DFT results

Within HSE06+D3(BJ), SnPtS2Te2 (space group P3m1) (+1% biaxial strain in the (0001) plane) is found to have a computed bandgap energy of 0.00 eV.

Within r2SCAN, tetragonal GdSeF (space group #129) (keeping the GdSF lattice) is found to have a largest local magnetic moment (spin contribution) of 6.958 μ_B.

Within PBEsol, orthorhombic lanthanum orthoniobate (space group #36) is found to have a lowest ω_opt(Γ) (< 0 if imaginary) of 36.93 1/cm, an ε_∞ (isotropic average) of 5.542 and a n_avg (long-wavelength limit, mean over directions) of 2.354. As measured, LaNbO4 (C2/c) has a refractive index of 2.087 (at 589 nm, least principal value).

hexagonal HfCu2 (space group #191) was studied in HSE06, where its cell volume per atom equals 15.2 Å³/atom.

trigonal Ca3Mg2Cu2As4 (space group #164) was studied in PBEsol, where its G_VRH equals 43.37 GPa, its isotropic Young's modulus in the Voigt–Reuss–Hill (VRH) scheme equals 105.6 GPa, its stiffness matrix element C11 equals 140.9 GPa, its stiffness matrix element C12 equals 44.49 GPa and its stiffness matrix element C13 equals 30.06 GPa.

rhombohedral Pb4S3Se (space group #160) was studied in LDA, where its hole effective mass m_h* harmonically averaged over directions equals 0.662 m0.

Within PET-OMAD-S (machine-learned potential), monoclinic GaAlSb2 (space group #11) is found to have a G_VRH of 24.01 GPa, an isotropic Young's modulus in the Voigt–Reuss–Hill (VRH) scheme of 61.38 GPa, a Poisson's ratio (Voigt–Reuss–Hill average) of 0.278, an empirical-model Hv of 3.626 GPa, a longitudinal wave velocity of the polycrystalline aggregate of 4.018 km/s and a speed of sound (shear waves, polycrystal) of 2.227 km/s. When Al0.5Ga0.5Sb (alloy, F-43m) is measured, the Knoop hardness is 335 kgf/mm² (polycrystal).

rocksalt boron nitride was studied in PBEsol, where its cell volume per atom equals 5.3 Å³/atom. Experimentally, BN (F-43m) has a volume of 5.91 Å³/atom (diffraction).